RbYbP4O12 (P21/c): calculated and measured properties

Volume. Calculations give 13.15 Å³/atom with r2SCAN. In the lab it is 13.08 Å³/atom (296 K, diffraction).